Simulation summary

## NiC6I2 [R-3m]
r2SCAN+rVV10 results
average volume per atom: 17 A^3/atom

## Hf2TaFe3Sb3 [Imm2]
PBE results
site magnetic moment (max.): 0.80 Bohr magnetons
μ_0M_s: 0.14 T
absolute DOS spin polarization at E$_F$: 98 %
E(lowest non-FM order) − E(FM): 14 meV per magnetic atom

## NaYW$_2$O$_8$ [I$\bar{4}$]
HSE06 results
computed E$_g$: 5.4 eV

## EuRu2Si2 [I4/mmm]
PBE results
incompressibility: 111 GPa

## CsK$_4$CuSb$_2$ [R$\bar{3}$m]
r2SCAN+rVV10 results
mass per unit volume: 3.41 g/cm3
E$_{compound}$ − E$_{competing}$ phases: 10 meV atom⁻¹
E$_{coh}$: 2.27 eV per atom

## Sc$_3$Si$_2$ [Pnma], without spin polarization
PBE results
mass per unit volume: 3.07 g/cm3
E$_{coh}$: 4.93 eV per atom
DOS at E$_F$: 0.95 per eV per atom

## YInSe$_2$ [R$\bar{3}$m]
DD-r2SCANH with spin-orbit coupling results
computed E$_g$: 1.4 eV

## KCaBO3 [C2/c]
r2SCAN results
E$_f$: -2.8 eV per atom

## CaPdO3 [R-3]
r2SCAN+rVV10 results
average volume per atom: 12 A^3/atom

## CsAlS$_2$ [C2/c]
PBE results
E$_f$: -1.4 eV per atom

## VO$_2$ [Pna2$_1$]
r2SCAN+U results
average volume per atom: 11 A^3/atom
experiment: VO2 (P21/c): volume = 9.84 Å³/atom (diffraction)

## LaIrIn [P-62m]
PBE results
computed E$_g$: 0.0 eV

## K$_4$ScCr$_2$F$_{12}$ [Fdd2]
r2SCAN+U results
computed direct band gap: 1.86 eV

## Mg3SeO6 [R3]
r2SCAN results
average volume per atom: 10 A^3/atom

## Li$_2$BeF$_4$ [Fd$\bar{3}$m]
r2SCAN0 results
computed direct band gap: 13.10 eV
mass per unit volume: 2.92 g/cm3
E$_{compound}$ − E$_{competing}$ phases: 14 meV atom⁻¹

## ordered Ba$_2$NBr$_{0.2}$Cl$_{0.8}$ [R$\bar{3}$m]
r2SCAN+rVV10 results
mass per unit volume: 5.01 g/cm3
E$_{compound}$ − E$_{competing}$ phases: 0 meV atom⁻¹
E$_{coh}$: 4.28 eV per atom

## ZrNF [P2$_1$/c]
HSE06 results
computed direct band gap: 3.75 eV

## PbAl$_2$S$_4$ [I422]
HSE06 with spin-orbit coupling results
difference between the direct and fundamental band gaps (HSE06+SOC): 0.18 eV
HSE06 energy gap without minus with spin-orbit interaction: 0.81 eV

## Cr$_2$SiO$_7$ [P1]
r2SCAN+U results
remark: the magnetic order is undecided
magnetic moment: 0.2 μ_B/atom

## NaThO(BO3) [P-6m2]
r2SCAN results
average volume per atom: 14 A^3/atom

## KPtAs [P2$_1$3]
HSE06 results
computed E$_g$: 0.0 eV

## NaZn$_4$Sb$_3$ [P6$_3$/mmc]
r2SCAN+rVV10 results
mass per unit volume: 5.56 g/cm3
E$_{compound}$ − E$_{competing}$ phases: 18 meV atom⁻¹
E$_{coh}$: 2.19 eV per atom
DOS at E$_F$: 0.04 per eV per atom

## Ag$_2$SnTe$_3$ [Cc]
HSE06 results
computed direct band gap: 0.48 eV
mass per unit volume: 5.86 g/cm3
E$_{compound}$ − E$_{competing}$ phases: -22 meV atom⁻¹

## Rb$_2$GeBr$_4$ [I4/mmm]
r2SCAN results
mass per unit volume: 3.63 g/cm3
E$_{compound}$ − E$_{competing}$ phases: 24 meV atom⁻¹
E$_{coh}$: 2.93 eV per atom